With HSE06@PBE, we obtain for sodium tantalum niobium oxide (Na2TaNbO6) in Fm-3m, cubic (uniaxially strained by +1% along [110]) a theoretical Eg (direct) of 3.765 eV.

With DFT (PBE), we obtain for K6Si2O7 in P2_1/c, monoclinic (under 4 GPa pressure) a theoretical Eg (direct) of 3.934 eV.

Calculations on strontium aluminum titanium oxide (SrAl2TiO6) in P4/mmm, tetragonal with DFT (PBEsol) yield a theoretical Eg (direct) of 0.837 eV.

Calculations on BaBiO2Cl in Cmcm (+2% biaxial strain in the (001) plane) with HSEsol yield a theoretical Eg (direct) of 4.410 eV. In experiments on unstrained BaBiO2Cl (Cmcm), the band gap is 3.71 eV (powder, UV-vis diffuse reflectance).

Calculations on CuAu-ordered GaAlN2 ((110)-plane biaxial strain: +1.5%) with PBEsol+D3 yield a theoretical Eg (direct) of 2.605 eV.

Calculations on Na2Ba6BiSbO12 in R-3 with DFT (LDA) yield a theoretical Eg (direct) of 2.374 eV.

With HSE06@PBE, we obtain for double perovskite Ba2MgWO6 ((001)-plane biaxial strain: +0.8%) a theoretical Eg (direct) of 4.731 eV.

With DFT (PBEsol), we obtain for InAlO3 in R3c a theoretical Eg (direct) of 2.395 eV.

Calculations on cubic ZnS ((111)-plane biaxial strain: -2%) with rSCAN yield a theoretical Eg (direct) of 2.583 eV. Measurements on unstrained ZnS (cubic, F-43m) find a band gap of 3.68 eV (298 K).

Calculations on BN in F-43m with GW (G0W0@PBE) yield a theoretical Eg (direct) of 10.95 eV. In the lab, BN (hexagonal (h-BN), P63/mmc) shows a smallest direct gap of 6.4 eV (film, 300 K, photocurrent spectroscopy).

Calculations on Na2MoO4 in Fd-3m (+1% biaxial strain in the (001) plane) with HSE06@PBE yield a theoretical Eg (direct) of 6.340 eV. Measurements on unstrained Na2MoO4 (Fd-3m) find an optical gap of 4.57 eV (absorption edge from [F(R)hv]^2 plot, UV-Vis diffuse reflectance).

With DFT (PBE), we obtain for B3 TiC a theoretical Eg (direct) of 0.460 eV.

Calculations on In2AlPAs2 in Cm (at 3 GPa) with GLLB-SC yield a theoretical Eg (direct) of 1.974 eV.

With hybrid DFT (HSE06), we obtain for cubic AlF3 a theoretical Eg (direct) of 10.44 eV. Experiment gives AlF3 (R-3c) a band gap of 11.0 eV (approximate value).

Calculations on tungsten molybdenum oxide (WMoO6) in Imma, orthorhombic with AM05 (remark: doubtful: the gap is so narrow that the bands may be crossed or inverted) yield a theoretical Eg (direct) of 0.035 eV.

With HSE03, we obtain for GeSi3O8 in P2/m (-1% biaxial strain in the (010) plane) a theoretical Eg (direct) of 5.823 eV.

Calculations on CsSnI3 in P4/mbm with LAK yield a theoretical Eg (direct) of 0.691 eV.

Calculations on tin silicide (Sn3Si5) in C2/c, monoclinic (uniaxially strained by -2.4% along [100]) with DFT (LDA) yield a theoretical Eg (direct) of 0.428 eV.

Calculations on GeTiO4 in P321, trigonal (in the GeSiO4 lattice) with HSE03 yield a theoretical Eg (direct) of 5.321 eV.

With GLLB-SC, we obtain for vanadium oxide (V2O5) in C2/c, monoclinic (in the Ta2O5 lattice) a theoretical Eg (direct) of 2.744 eV. When unstrained V2O5 (Pmmn) is measured, the smallest direct gap is 2.3 eV (powder, diffuse reflectance).

With WC, we obtain for gallium aluminum oxide (GaAl3O6) in R-3, rhombohedral ((0001)-plane biaxial strain: +1%) a theoretical Eg (direct) of 4.584 eV. In experiments on GaAl3O6 (alloy, R-3c), the band gap is 7.88 eV (film, XPS energy-loss onset).

With DFT (PBEsol), we obtain for barium calcium hafnium oxide (BaCaHf2O6) in P4/mmm, tetragonal (in the BaSrHf2O6 lattice) a theoretical Eg (direct) of 3.660 eV.

Calculations on SnGe6SeTe6 in Cm with DFT (PBE) yield a theoretical Eg (direct) of 0.457 eV.

With HSE06@PBE, we obtain for barium lead tin oxide (BaPbSn2O6) in P4/mmm, tetragonal a theoretical Eg (direct) of 3.633 eV.